- SrI2 (P-3m1): r2SCAN+rVV10 cell volume per atom 45.2 Å³ per atom; vs experiment: SrI2 (Pbca): volume = 41.45 Å³/atom (diffraction)